First-principles data

DFT (r2SCAN) gives tetragonal BiO$_{2}$ (P4$_{2}$/mnm) a volume per atom of 15.4 Å³ per atom. Experiment gives BiO2 (P21/m) a volume of 23.80 Å³/atom (298 K, diffraction).